rhombohedral TiCuAl2 (space group R3m) by GGA-PBEsol -> V/N 14.9 A^3/atom
trigonal InGa2B3N6 (space group P3m1) by LDA -> average electron effective mass 0.50 m0
rhombohedral ScZnAlO4 (space group R3m) by GGA-PBE -> formation energy -2.79 eV/atom
orthorhombic BiSbO4 (space group Cmmm) by GGA-PBEsol -> V/N 14.3 A^3/atom; vs measured: BiSbO4 (C2/c): volume = 12.86 Å³/atom (293 K, diffraction)
tetragonal Co2GaAl (space group P4/mmm), +1% strain applied along the [110] axis by PET-OMat-S (machine-learned potential) -> V/N 11.8 A^3/atom
W2MoS4Se2, ultrathin sheet, +3% in-plane biaxial strain by GGA-PBEsol (remark: doubtful) -> valence band maximum below the vacuum level 5.77 eV
cubic SnO2 (space group Fd-3m), in the unit cell of TiO2 by LDA -> wavenumber of the lowest-lying optical phonon at the Brillouin zone centre (negative if imaginary) -287.3 cm^-1, one-third of the trace of the high-frequency dielectric tensor 2.279; vs measured: unstrained SnO2 (rutile, P42/mnm): electronic permittivity = 3.9
wurtzite InP (space group P63mc), -1% (0001) biaxial strain by GFN1-xTB (tight binding) (remark: without LO-TO splitting) -> maximum zone-center phonon frequency (no LO-TO splitting) 344 cm^-1; vs measured: InP (F-43m): highest zone-centre phonon = 304 cm⁻¹ (at room temperature, by Raman scattering, on a single crystal)
α-NaAlO2 by GGA-PBEsol -> calculated minimum direct band gap 4.694 eV
gamma-CuI (space group F-43m), -0.75% (111) biaxial strain by LDA -> average electron effective mass 0.13 m0; vs measured: unstrained CuI (F-43m): electron mass = 0.33 m_e (weighted average over directions)
cinnabar-type HgTe, +1% (0001) biaxial strain by r²SCAN -> wavenumber of the lowest-lying optical phonon at the Brillouin zone centre (negative if imaginary) 21.51 cm^-1
LiZnP (space group F-43m) by GGA-PBEsol -> hole conductivity effective mass (directional harmonic mean) 0.220 m0
orthorhombic SiGe (space group Imm2), -1% (001) biaxial strain by SevenNet-0 (machine-learned potential) -> strain energy 1.754 meV/atom, mean biaxial stress (tension positive) -1.276 GPa
tetragonal BaCdAsF (space group P4/nmm) by r²SCAN -> hole conductivity effective mass (directional harmonic mean) 0.425 m0
tetragonal Ba2PbTiO6 (space group P4mm) by PBE+U -> V/N 15.3 A^3/atom
orthorhombic Hf3GeO8 (space group Cmmm), 9 GPa by r²SCAN -> average electron effective mass 0.74 m0
monoclinic As3Sb (space group Pm), 1 GPa by GGA-PBEsol -> V/N 22.8 A^3/atom
hexagonal HfN (space group P63/mmc), +1.6% strain along [0001], no Poisson relaxation by PET-MAD-S 1.6 (machine-learned potential) (remark: without LO-TO splitting) -> maximum zone-center phonon frequency (no LO-TO splitting) 600 cm^-1
rhombohedral RbNdTe2 (space group R-3m), in the unit cell of KNdTe2 by GGA-PBEsol -> density of states N(E) averaged over approximately EF ± 0.2 eV 1.689 states/eV per atom, mean carrier speed at the Fermi energy 0.528 10⁵ m/s, spin polarization P close to the Fermi level 99.90 %, max. atomic spin moment ms 2.974 Bohr magnetons
PX-phase PbTiO3 by GGA-PBE -> calculated minimum direct band gap 2.376 eV
alpha-quartz GeO2, +2% (10-10) biaxial strain by HSE06@PBE -> calculated minimum direct band gap 5.034 eV; vs measured: unstrained GeO2 (hexagonal, quartz type, P3121): band gap = 6.6 eV
YScInN3 (space group Cm) by AM05 -> calculated band gap 0.91 eV
TaNbC2 (space group P4/mmm), +2% biaxial strain in the (110) plane by GGA-PBEsol -> density of states N(E) averaged over approximately EF ± 0.2 eV 0.344 states/eV per atom, mean carrier speed at the Fermi energy 8.415 10⁵ m/s, strain energy 20.59 meV/atom, mean biaxial stress (tension positive) 14.28 GPa
B2 IrAl (space group Pm-3m) by GGA-PBEsol -> mean carrier speed at the Fermi energy 4.607 10⁵ m/s